Simulation summary

At the DFT-r2SCAN level, B1 MgSe (ε = +3% along [110], all other strain components zero) shows an electron effective mass m* of 0.31 m_0.
According to DFT-PBE, GaBAsSb [R3m] (remark: doubtful) has an electron effective mass m* of 0.32 m_0.
Measurements on unstrained ZnSe (zincblende, F-43m) find an electron mass of 0.17 m_e (300 K, density-of-states). According to DFT-PBEsol, sphalerite ZnSe (ε = +2% along [001], all other strain components zero) has an electron effective mass m* of 0.09 m_0.
At the r2SCAN+rVV10 level, Tl3TaO4 [I-43m] shows an electron effective mass m* of 0.43 m_0.
Measurements on CdF2 (Fm-3m) find an electron mass of 0.4 m_e. According to GLLB-SC, fluorite CdF2 has an electron effective mass m* of 0.47 m_0.
According to DFT-PBEsol, wurtzite AlN [P6_3mc] (under biaxial strain of +1% in the (10-10) plane, other dimensions fixed) has an electron effective mass m* of 0.29 m_0.
As measured, SiO2 (amorphous) has an electron mass of 0.5 m_e (film, tunnelling effective mass, thermally grown thin oxide, Fowler-Nordheim tunnelling). According to mBJ, α-quartz SiO2 [P3121] has an electron effective mass m* of 0.57 m_0.
At the PBE+D3(BJ) level, antifluorite Rb2S [Fm-3m] shows an electron effective mass m* of 0.34 m_0.
According to DFT-PBEsol, SrWS4 [I4_1/a] has an electron effective mass m* of 0.88 m_0.
In the lab, unstrained ZnS (F-43m) shows an electron mass of 0.2 m_e (infrared cyclotron resonance in pulsed fields). At the DFT (LDA) level, sphalerite (ZnS) (under biaxial strain of +2.4% in the (001) plane, other dimensions fixed) shows an electron effective mass m* of 0.15 m_0.
At the DFT-PBEsol level, Cs2AgSbCl6 double perovskite (under 6 GPa) shows an electron effective mass m* of 0.35 m_0.
According to DFT-r2SCAN, NaCl-type NaBr (under biaxial strain of -1.5% in the (110) plane, other dimensions fixed) has an electron effective mass m* of 0.33 m_0.
At the LAK level, cubic BaF2 [Fm-3m] shows an electron effective mass m* of 0.50 m_0.
According to PW91, Ga2AlAs3 [I-4m2] has an electron effective mass m* of 0.06 m_0.
At the PBE+D3(BJ) level, rock-salt BaS [Fm-3m] (-2% biaxial strain in the (001) plane) (remark: doubtful) shows an electron effective mass m* of 0.42 m_0.
According to GFN1-xTB (tight binding), c-BN ((110) in-plane biaxial strain of -2%) has an electron effective mass m* of 0.85 m_0.
At the DFT-PBE level, zinc-blende AlP shows an electron effective mass m* of 0.33 m_0.
According to LAK, MgZnO2 [R3m] has an electron effective mass m* of 0.29 m_0.
At the DFT (LDA) level, NaNCO [R3m] shows an electron effective mass m* of 0.60 m_0.
According to DFT-r2SCAN, Na2HgO2 [I4/mmm] ((001) in-plane biaxial strain of -1.5%) has an electron effective mass m* of 0.63 m_0.
As measured, ZnO (P63mc) at ambient pressure has an electron mass of 0.3 m_e. At the DFT-PBE level, wurtzite ZnO [P63mc] (at 2.5 GPa) shows an electron effective mass m* of 0.16 m_0.
According to PBE+D3, 2H-SnS2 [P-3m1] (-3% biaxial strain in the (0001) plane) has an electron effective mass m* of 0.37 m_0.
According to DFT-PBEsol, Ga2AlN3 [I-4m2] (fixed In2AlN3 cell) has an electron effective mass m* of 0.11 m_0.
According to rev-vdW-DF2, SrMg2Sb2 [P-3m1] has an electron effective mass m* of 0.25 m_0.
At the revPBE level, rock-salt SrSe [Fm-3m] (-2.4% axial strain in the [110] direction) (remark: doubtful) shows an electron effective mass m* of 0.41 m_0.
According to DFT-r2SCAN, half-Heusler ScNiSb [F-43m] (at 7.5 GPa) has an electron effective mass m* of 0.78 m_0.
At the SCAN level, BaTe3 [P-42_1m] (fixed BaSe3 cell) (remark: doubtful: this method may have relaxed the cell to another structure than the given one) shows an electron effective mass m* of 0.22 m_0.
At the AM05 level, rorisite (CaFCl) shows an electron effective mass m* of 0.64 m_0.
At the DFT (LDA) level, ordered Sc0.5Al0.5N [P4/mmm] (ε = +3.6% along [110], all other strain components zero) shows an electron effective mass m* of 0.21 m_0.
At the DFT-PBEsol level, rhombohedral KNbO3 [R3m] (-2.25% biaxial strain in the (0001) plane, other dimensions held) shows an electron effective mass m* of 0.50 m_0.
Experiment gives unstrained BP (zincblende, F-43m) an electron mass of 0.67 m_e (300 K). According to PBE+D3(BJ), c-BP (under biaxial strain of -4.5% in the (111) plane, other dimensions fixed) has an electron effective mass m* of 0.37 m_0.
Experimentally, unstrained InP (F-43m) has an electron mass of 0.078 m_e (298 K). According to PBE+D3, cubic InP [F-43m] (ε = +2.4% along [110], all other strain components zero) has an electron effective mass m* of 0.04 m_0.